r2SCAN+D3(BJ) run on Li3Bi (P63/mmc), (0001) surface, 17.0 Å film (remark: doubtful: it includes the strain energy of another functional's geometry) finished: surface energy = 0.48 J/m2
BLYP run on PbLa2O4 (Cmcm, #63) finished: formation energy = -2.92 eV/atom
HSE06 run on Mg6S3SeTe2 (Pmm2, #25), neutral V_Mg (site 5 of 6), periodic cell with 24 atoms (remark: doubtful: the moment doesn't fit the electron count, so bands are partly filled on this k-mesh) finished: theoretical widest gap near the Fermi level = 2.190 eV, theoretical gap between filled and empty levels = 0.000 eV, net spin moment of the cell = 1 μB, largest spin moment on one atom = 0.176 μB
PBEsol run on InGaAlN3(001) slab (P21, #4), 9.8 Å thick layer finished: surface energy = 2.02 J/m2
LAK run on galena (lead sulfide) (Fm-3m, #225), (001)-oriented surface, 11.8 Å thick layer finished: electron affinity = 2.67 eV; vs observed: PbS (Fm-3m): electron affinity 4.6 eV (300 K)
PBEsol run on KLaTi2O6(100) slab (I-42m, #121), 8.2 Å thick layer finished: ionization energy = 6.14 eV
PBE run on ordered Si0.5Sn0.125Ge0.375 (Fmm2, #42) finished: mean distance from Sn to its 4 nearest neighbours = 2.607 Å
SCAN run on ordered Mg0.2Cd0.8S0.2Te0.8 (Cm, #8), neutral V_Te (site 2 of 4), pure-element reservoirs, 30-atom supercell (remark: doubtful: it includes the strain energy of another functional's geometry) finished: formation energy = 2.91 eV
r2SCAN run on ordered PbS0.5Se0.25Te0.25 (C2/m, #12) finished: shortest distance between two atoms = 3.002 Å
PBEsol run on HfZr3S8 (P1), neutral F interstitial, 24-atom cell finished: net spin moment of the cell = 1 μB, largest spin moment on one atom = 0.176 μB
PBEsol run on B2PAs (P-4m2, #115), neutral V_B, pure-element reservoirs, 32-atom supercell finished: formation energy = 3.04 eV
PBE+D3(BJ) run on PdTaNbS6 (Cm, #8) finished: lattice constant a = 11.56 Å, lattice constant b = 3.240 Å, lattice constant c = 9.819 Å, density = 5.696 g/cm³, mean distance to the nearest neighbour = 2.399 Å, β of the conventional cell = 114.8 °
PET-OMat-S (machine-learned potential) run on rock salt aluminum arsenide finished: volume = 18.7 Å³/atom; vs observed: AlAs (F-43m): volume 22.67 Å³/atom (diffraction)
PBEsol run on Th2Al(101) slab (I4/mcm, #140), 4.5 Å thick layer finished: surface energy = 1.42 J/m2
PBE run on Pt3Se2Te4(010) slab (Cm, #8), 6.0 Å thick layer finished: density of states within about 0.2 eV of the Fermi level = 0.483 states/eV per atom
LDA run on BiSbSeTe2 (R3m), sheet, 1 layer finished: hole mass (harmonic mean over directions) = 0.486 m_e
PBE run on corundum-type rhodium(III) oxide finished: volume = 10.9 Å³/atom
r2SCAN run on titanium dioxide-II, neutral V_Ti, 24-atom simulation cell, O-rich chemical potentials finished: formation energy = 5.95 eV
PBEsol run on zinc telluride (ZnTe) (P6422, #181), (10-10)-oriented surface, 13.5 Å thick layer finished: surface energy = 0.34 J/m2; vs observed: ZnTe (F-43m): surface energy 0.56 J/m² ((110) face, fracture energy, fracture experiments)
PBE+D3(BJ) run on CdI2-type hafnium disulfide, freestanding sheet, number of layers: 4 finished: ionization energy = 6.30 eV
PBE run on MgPbC2N4 (C2/m, #12), neutral V_Mg, pure-element reservoirs, 32-atom supercell finished: formation energy = 5.35 eV
PBE run on Re3Ni (P63/mmc, #194) finished: density of states within about 0.2 eV of the Fermi level = 0.412 states/eV per atom
PBE run on Sn6Ge3PbSi2(100) slab (C2, #5), 19.9 Å thick layer finished: density of states within about 0.2 eV of the Fermi level = 0.188 states/eV per atom
PBEsol run on ordered PdGe0.5Si0.5 (P21/m, #11) finished: theoretical band gap = 0.00 eV